Cr(BF4)F2 (C2/m) by r²SCAN+U => highest magnetic moment on any atom 2.39 μB, net magnetization 0.00 T, lowest energy among non-FM spin configurations, referenced to FM -19 meV per magnetic atom
Fe4Rh3Pt (I4/mmm) by r2SCAN meta-GGA => highest magnetic moment on any atom 3.41 μB, net magnetization 0.00 T, absolute spin polarisation at the Fermi level 0.00 %, lowest energy among non-FM spin configurations, referenced to FM -5 meV per magnetic atom
SrNdMnRuO6 (P2_1) by r²SCAN+U (remark: 4f moments left out) => highest magnetic moment on any atom 3.36 μB, net magnetization 0.19 T, absolute spin polarisation at the Fermi level 100 %, lowest energy among non-FM spin configurations, referenced to FM 5 meV per magnetic atom
K2CuFe2(SH)S3 (Aem2) by r2SCAN meta-GGA => highest magnetic moment on any atom 3.17 μB, net magnetization 0.00 T, lowest energy among non-FM spin configurations, referenced to FM -63 meV per magnetic atom
Y5C (P-3m1) by r2SCAN meta-GGA (remark: the magnetic order is undecided) => highest magnetic moment on any atom 0.42 μB, net magnetization 0.15 T, absolute spin polarisation at the Fermi level 6 %, lowest energy among non-FM spin configurations, referenced to FM 1 meV per magnetic atom
Mg3RuO6 (R-3) by r2SCAN meta-GGA => highest magnetic moment on any atom 1.25 μB, net magnetization 0.22 T, absolute spin polarisation at the Fermi level 100 %, lowest energy among non-FM spin configurations, referenced to FM 43 meV per magnetic atom
Ta2Mn3Ge (P6_3/mmc) by r2SCAN meta-GGA => highest magnetic moment on any atom 2.18 μB, net magnetization 0.00 T, absolute spin polarisation at the Fermi level 0.00 %, lowest energy among non-FM spin configurations, referenced to FM -37.7 meV per magnetic atom
Sr2TaP2 (Cm) by r2SCAN meta-GGA (remark: the magnetic order is undecided) => highest magnetic moment on any atom 0.08 μB, net magnetization 0.00 T, absolute spin polarisation at the Fermi level 7 %
Heusler Co2FeSn (Fm-3m) by r2SCAN meta-GGA => highest magnetic moment on any atom 3.19 μB, net magnetization 1.32 T, absolute spin polarisation at the Fermi level 100 %, lowest energy among non-FM spin configurations, referenced to FM 152 meV per magnetic atom [observed: Co2FeSn (Fm-3m): saturation moment per atom 1.295 μB (film, 5 K, magnetometry)]
BaNiTiO4 (Fmm2) by r²SCAN+U => highest magnetic moment on any atom 1.65 μB, net magnetization 0.00 T, lowest energy among non-FM spin configurations, referenced to FM -101 meV per magnetic atom
Cu3TcO4 (P-43m) by r²SCAN+U => highest magnetic moment on any atom 0.89 μB, net magnetization 0.00 T, lowest energy among non-FM spin configurations, referenced to FM -17.3 meV per magnetic atom
Au2ScRuO6 (C2) by r2SCAN meta-GGA => highest magnetic moment on any atom 1.29 μB, net magnetization 0.01 T, absolute spin polarisation at the Fermi level 60 %, lowest energy among non-FM spin configurations, referenced to FM -34 meV per magnetic atom
Cs7Co7O16 (P-43m) by r²SCAN+U => highest magnetic moment on any atom 2.78 μB, net magnetization 0.15 T, lowest energy among non-FM spin configurations, referenced to FM -391 meV per magnetic atom
Hf6Ti20FeC27 (Fm-3m) by r2SCAN meta-GGA => highest magnetic moment on any atom 2.29 μB, net magnetization 0.05 T, absolute spin polarisation at the Fermi level 19 %, lowest energy among non-FM spin configurations, referenced to FM 10 meV per magnetic atom
Ni2InGaO5 (P2_1/c) by r²SCAN+U => highest magnetic moment on any atom 1.68 μB, net magnetization 0.00 T, lowest energy among non-FM spin configurations, referenced to FM -40 meV per magnetic atom
KBaSr4Ti4V2N12 (P4mm) by r2SCAN meta-GGA => highest magnetic moment on any atom 0.41 μB, net magnetization 0.00 T, absolute spin polarisation at the Fermi level 0.00 %, lowest energy among non-FM spin configurations, referenced to FM -43.7 meV per magnetic atom
Ni9Ge (Pmmm) by r2SCAN meta-GGA (remark: the magnetic order is undecided) => highest magnetic moment on any atom 0.84 μB, net magnetization 0.60 T, absolute spin polarisation at the Fermi level 69 %
Fe4Ge3Si (R3) by r2SCAN meta-GGA => highest magnetic moment on any atom 1.89 μB, net magnetization 0.00 T, absolute spin polarisation at the Fermi level 0.00 %, lowest energy among non-FM spin configurations, referenced to FM -25 meV per magnetic atom
B2 HfCo (Pm-3m) by r2SCAN meta-GGA => highest magnetic moment on any atom 1.44 μB, net magnetization 0.35 T, absolute spin polarisation at the Fermi level 63 %, lowest energy among non-FM spin configurations, referenced to FM 34 meV per magnetic atom
L12 Ni3Cu by r2SCAN meta-GGA => highest magnetic moment on any atom 0.62 μB, net magnetization 0.47 T, absolute spin polarisation at the Fermi level 62 %, lowest energy among non-FM spin configurations, referenced to FM 52 meV per magnetic atom
ZrFe2Cu (R3m) by r2SCAN meta-GGA => highest magnetic moment on any atom 3.03 μB, lowest energy among non-FM spin configurations, referenced to FM -10.9 meV per magnetic atom
HfTi2Cr3Ge3 (Amm2) by DFT (PBEsol) => highest magnetic moment on any atom 1.29 μB, net magnetization 0.32 T, absolute spin polarisation at the Fermi level 64 %, lowest energy among non-FM spin configurations, referenced to FM 29 meV per magnetic atom
MoMnSb2 (P21/m) by r2SCAN meta-GGA => highest magnetic moment on any atom 3.91 μB, net magnetization 0.00 T, absolute spin polarisation at the Fermi level 0.00 %, lowest energy among non-FM spin configurations, referenced to FM -74 meV per magnetic atom
VSiF7 (Immm) by r²SCAN+U+rVV10 (remark: the magnetic order is undecided) => highest magnetic moment on any atom 1.56 μB, net magnetization 0.17 T, lowest energy among non-FM spin configurations, referenced to FM 0.0 meV per magnetic atom
Pt2O2(SeO3) (Cmc2_1) by r²SCAN+rVV10 (remark: the magnetic order is undecided) => highest magnetic moment on any atom 0.30 μB, net magnetization 0.06 T, absolute spin polarisation at the Fermi level 81 %, lowest energy among non-FM spin configurations, referenced to FM 0.0 meV per magnetic atom
V2NiCuSi2 (Pmc2_1) by r2SCAN meta-GGA => highest magnetic moment on any atom 1.21 μB, net magnetization 0.00 T, absolute spin polarisation at the Fermi level 0.00 %
Ba3Ta4TcO15 (P4/mbm) by r2SCAN meta-GGA => highest magnetic moment on any atom 1.48 μB, net magnetization 0.00 T, lowest energy among non-FM spin configurations, referenced to FM -344 meV per magnetic atom
HfMnGe (P-62m) by r2SCAN meta-GGA => highest magnetic moment on any atom 3.35 μB, net magnetization 0.66 T, absolute spin polarisation at the Fermi level 2 %, lowest energy among non-FM spin configurations, referenced to FM 84 meV per magnetic atom
Co4NiIr5 (P2/c) by r2SCAN meta-GGA => highest magnetic moment on any atom 2.03 μB, net magnetization 0.79 T, absolute spin polarisation at the Fermi level 8 %, lowest energy among non-FM spin configurations, referenced to FM 5 meV per magnetic atom
CaFeCoAl2 (I-4m2) by r2SCAN meta-GGA => highest magnetic moment on any atom 2.69 μB, net magnetization 0.51 T, absolute spin polarisation at the Fermi level 8 %, lowest energy among non-FM spin configurations, referenced to FM 13 meV per magnetic atom
ZrRu2O5 (P2_1/c) by r2SCAN meta-GGA => highest magnetic moment on any atom 1.02 μB, net magnetization 0.00 T, absolute spin polarisation at the Fermi level 0.00 %, lowest energy among non-FM spin configurations, referenced to FM -22 meV per magnetic atom
Li2CoO2 (Ibca) by r²SCAN+U => highest magnetic moment on any atom 2.40 μB, net magnetization 0.00 T, lowest energy among non-FM spin configurations, referenced to FM -71 meV per magnetic atom